DFT results

compound & space group & method & result & lab value \\
\hline
rocksalt HgS & - & SevenNet-l3i5 (machine-learned potential) & V/N 22 A^3/atom & HgS (F-43m): volume = 25.05 Å³/atom (diffraction) \\
InSO3H & P-1 & optB86b-vdW & CBM effective mass 0.77 m0 & - \\